DFT results

Measurements on MgO (Fm-3m) find a volume of 9.34 Å³/atom (300 K, diffraction). Within PBE+D3, MgO is found to have an atomic volume of 9.6 Å3/atom.

monoclinic SnGeSi4P8 [Pm] (at the lattice parameters of SnGeSi4As8) was studied in PBEsol+D3(BJ), where its DOS within ~0.4 eV of E_F equals 0.274 states/eV per atom.

cubic KBi2 [Fd-3m] was studied in r2SCAN+rVV10, where its atomic volume equals 35.6 Å3/atom.

Within PBE, HfTa3N4 [P4/mmm] (on the lattice of HfZr3N4) is found to have an average nearest-neighbor distance of 2.259 Å and a mean distance d_avg of the 6 nearest atoms from the Ta site of 2.290 Å.

Within PBEsol, tetragonal Na2HfVO4 [P4/mmm] is found to have an atomic volume of 10.2 Å3/atom.

Ta3VO10 [Pm] was studied in LDA, where its unit-cell edge length a equals 3.848 Å, its lattice parameter b equals 3.753 Å, its cell length c equals 12.61 Å, its D_calc equals 6.875 g cm⁻³, its average nearest-neighbor distance equals 1.844 Å and its conventional unit cell angle β equals 90.39 deg.

Within PBE+U, tetragonal Ho4Gd8Fe2Hg3 [I4/mmm] is found to have an atomic volume of 27.6 Å3/atom.

Within SCAN, monoclinic TiNb2Mo5 [Cm] (-2.4% biaxial strain parallel to (001)) is found to have a DOS within ~0.2 eV of E_F of 0.620 states/eV per atom.

Within PBE, hexagonal Ni6BSi2 [P-62m] (+1.6% biaxial strain parallel to (10-10)) is found to have a DOS within ~0.2 eV of E_F of 0.459 states/eV per atom, a strain energy of 4.328 meV per atom and an average in-plane stress (tensile positive) of 4.143 GPa.

A sheet of MoSe2 (uniaxial ΔL/L_0 = +1.2% along the in-plane direction orthogonal to a shortest lattice vector) was studied in HSE03, where its conduction band minimum below the vacuum level equals 3.79 eV.

trigonal IrCu2Ni [P3m1] was studied in PBEsol (remark: doubtful: it includes the strain energy of another functional's geometry), where its ΔH_f equals 0.12 eV atom⁻¹.

GeSiO4 [P21] (+1.5% biaxial strain in the (001) plane) was studied in PET-MAD-S 1.6 (machine-learned potential), where its strain energy equals 1.059 meV per atom and its average in-plane stress (tensile positive) equals 0.760 GPa.

As measured, Ta2O5 (phase not stated) has a band gap of 4.2 eV (300 K). orthorhombic Ta2O5 [Pmmn] was studied in HSE06@PBE, where its calculated band gap equals 4.17 eV.

Within PBE, tetragonal NaBa2Ta3O10 [P4/mmm] (remark: without LO-TO splitting) is found to have a highest-frequency Γ mode without LO–TO splitting of 913 1/cm.

Ca2Ga2O5 [Ima2] was studied in r²SCAN, where its atomic volume equals 12.1 Å3/atom.

Within PBE, trigonal ordered W0.25Mo0.75N [P3m1] (P3m1-ordered, unlike-pair fraction 12%) (remark: doubtful: it includes the strain energy of another functional's geometry) is found to have a ΔH_f of -0.35 eV atom⁻¹.

Experimentally, KNbO3 (orthorhombic, Amm2) has a bulk modulus of 143 GPa (300 K, isothermal, Murnaghan fit up to 12 GPa, X-ray diffraction under pressure). Within PBE, cubic KNbO3 is found to have a B_0 of 175 GPa.

tetragonal BaAg2Se2 [I4/mmm] (-1% biaxial strain parallel to (001)) was studied in SevenNet-0 (machine-learned potential), where its strain energy equals 1.107 meV per atom and its average in-plane stress (tensile positive) equals -0.707 GPa.

hexagonal AgCuN [P-6m2] was studied in PBE+D2, where its DOS within ~0.2 eV of E_F equals 0.396 states/eV per atom and its average electron speed at the Fermi level equals 5.269 10⁵ m/s.

B3AlP4 [P-4m2] was studied in PBEsol, where its D_calc equals 2.818 g cm⁻³, its average nearest-neighbor distance equals 2.030 Å, its unit-cell edge length a equals 3.323 Å, its cell length c equals 9.782 Å and its mean distance d_avg of the 4 nearest atoms from the B site equals 1.995 Å.

In the lab, ZnSe (F-43m) shows an electronic permittivity of 5.7 and a refractive index of 2.41 (infrared). Within PBE, wurtzite ZnSe [P63mc] (remark: doubtful) is found to have a mean electronic dielectric constant ε_∞ of 7.179 and a n_∞ (orientational average) of 2.679.

monoclinic AgH4SbO4 [P2/m] was studied in PBE+D3(BJ), where its D_calc equals 4.561 g cm⁻³, its average nearest-neighbor distance equals 1.259 Å, its unit-cell edge length a equals 4.535 Å, its lattice parameter b equals 3.676 Å, its cell length c equals 6.502 Å and its conventional unit cell angle β equals 90.69 deg.

monoclinic ordered ZrS0.5Se1.5 [C2] was studied in LAK, where its calculated lowest direct band-gap energy E_dir equals 2.101 eV.

orthorhombic ordered In0.5Al0.5N [Pna21] was studied in MACE-MPA-0 (machine-learned potential), where its atomic volume equals 13.0 Å3/atom.